neodymium iron garnet (Nd3Fe5O12): theory against experiment

Volume
- calculated, r²SCAN+U: 12.63 Å³/atom
- expt.: 12.54 Å³/atom (298 K, diffraction)
- expt.: 12.60 Å³/atom (293 K, diffraction)